First-principles data

- La$_2$Co$_2$O$_3$Se$_2$ (space group I4/mmm), in the ferromagnetic phase: PBEsol lattice constant a 3.987 angstrom, unit-cell parameter c 18.10 angstrom, mass per unit volume 6.942 g/cm^3, mean nearest-neighbour (NN) spacing 2.289 angstrom [measured: La2Co2O3Se2 (I4/mmm): a = 4.071, c = 18.425 Å (295 K, powder X-ray diffraction)]
- Fe2P-type Pt$_2$Ge: PBEsol lattice constant a 6.779 angstrom, unit-cell parameter c 3.440 angstrom, mass per unit volume 16.84 g/cm^3, mean nearest-neighbour (NN) spacing 2.491 angstrom, minimum first-shell distance around Pt 2.440 angstrom, longest Pt–neighbour distance in the first coordination sphere 2.878 angstrom [measured: a = 6.683, c = 3.527 Å (Fe2P type)]
- defect chalcopyrite ZnGa$_2$Se$_4$, (001) biaxial strain, ε = +1%: PBEsol lattice constant a 5.560 angstrom, unit-cell parameter c 10.76 angstrom, mass per unit volume 5.199 g/cm^3, mean nearest-neighbour (NN) spacing 2.430 angstrom, minimum first-shell distance around Se 2.425 angstrom, longest Se–neighbour distance in the first coordination sphere 2.461 angstrom [measured: unstrained ZnGa2Se4 (defect chalcopyrite, I-4): a = 5.496, c = 10.99 Å (298 K, structure assignment uncertain), density 5.21 g/cm³ (structure assignment uncertain)]
- Hf$_2$TiNbN$_4$ (space group Pmn2$_1$), (001) biaxial strain, ε = +1%: PBE lattice constant a 3.093 angstrom, unit cell dimension b 10.93 angstrom, unit-cell parameter c 5.265 angstrom, mass per unit volume 10.33 g/cm^3, mean nearest-neighbour (NN) spacing 2.202 angstrom, minimum first-shell distance around Ti 2.188 angstrom
- GaB$_3$N$_2$P$_2$ (space group Cm): rev-vdW-DF2 lattice constant a 11.41 angstrom, unit cell dimension b 3.057 angstrom, unit-cell parameter c 5.334 angstrom, mass per unit volume 3.872 g/cm^3, mean nearest-neighbour (NN) spacing 1.756 angstrom, β (conventional cell) 117.7 °
- NbWMo2S8 (space group Pmm2): PBE+D3(BJ) lattice constant a 3.189 angstrom, unit cell dimension b 11.95 angstrom, unit-cell parameter c 5.530 angstrom, mass per unit volume 5.715 g/cm^3, mean nearest-neighbour (NN) spacing 2.409 angstrom, minimum first-shell distance around Nb 2.436 angstrom
- SnPbSeTe (space group P4/mmm), +3% uniaxial strain parallel to [001]: PBEsol lattice constant a 4.377 angstrom, unit-cell parameter c 6.419 angstrom, mass per unit volume 7.192 g/cm^3, mean nearest-neighbour (NN) spacing 3.095 angstrom, minimum first-shell distance around Pb 3.095 angstrom, longest Pb–neighbour distance in the first coordination sphere 3.209 angstrom
- TiTaGe2Si2 (space group C2): PBEsol lattice constant a 4.873 angstrom, unit cell dimension b 8.423 angstrom, unit-cell parameter c 4.979 angstrom, mass per unit volume 8.015 g/cm^3, mean nearest-neighbour (NN) spacing 2.574 angstrom, β (conventional cell) 119.3 °